Calculated properties

Compound  Symmetry  System  measured  Theory  Result
TeSnO4  Cmmm  -  -  GGA-PBEsol  min. optical phonon freq. at Γ (imag. as negative) -54.14 cm^-1
AlB2P2Sb  P3m1  -  -  MACE-MPA-0 (machine-learned potential)  min. optical phonon freq. at Γ (imag. as negative) 88.81 cm^-1
Cu₄HN  P-43m  ε_biax = +2.4% in the (001) plane  -  GGA-PBEsol  min. optical phonon freq. at Γ (imag. as negative) 43.44 cm^-1
ordered Cs₀.₅Li₀.₅I  P-3m1  -  -  GGA-PBEsol  min. optical phonon freq. at Γ (imag. as negative) 49.83 cm^-1
Ge₃S₂Se  P-3m1  -  -  GGA-PBEsol  min. optical phonon freq. at Γ (imag. as negative) -89.01 cm^-1
MgSeTeZn  Pmm2  ε_biax = +1.5% in the (001) plane, all other strains zero  -  PET-OMat-S (machine-learned potential)  min. optical phonon freq. at Γ (imag. as negative) 59.89 cm^-1
TaSiC2  R3m  -  -  PET-OMat-S (machine-learned potential)  min. optical phonon freq. at Γ (imag. as negative) 143.6 cm^-1
lead titanate (PbTiO₃)  Pm-3m  same cell size and shape as PbHfO₃  unstrained PbTiO3 (P4mm): electronic permittivity 7 (300 K), refractive index 2.668 (ceramic, at 633 nm, 300 K, ellipsometry)  GGA-PBEsol  min. optical phonon freq. at Γ (imag. as negative) -325.9 cm^-1; relative permittivity ε_r (electronic contribution, averaged over directions) 9.039; orientationally averaged refractive index in the long-wavelength limit 3.006; birefringence Δn (n_e − n_o) 0.000